According to TPSS, the (11-20) surface of AlBNP (P3m1) (9.5 Å film) has a calculated energy gap of 1.66 eV.

At the HSE06 level, the neutral Hf_V defect in HfVO4 (P2/c, monoclinic) (24-atom supercell) (remark: doubtful) shows a calculated largest eigenvalue gap in the neighborhood of the Fermi level of 2.644 eV.

According to r²SCAN, Cs2ScCl5 (P4/mmm) has a lattice parameter along the a axis of 7.498 Å and a lattice parameter c of 5.047 Å.

Measurements on Cs2TaCl6 (Fm-3m) find a volume of 30.10 Å³/atom (200 K, diffraction). According to PBEsol, Cs2TaCl6 (P-3m1, trigonal) has a cell volume per atom of 29.1 Å^3/atom.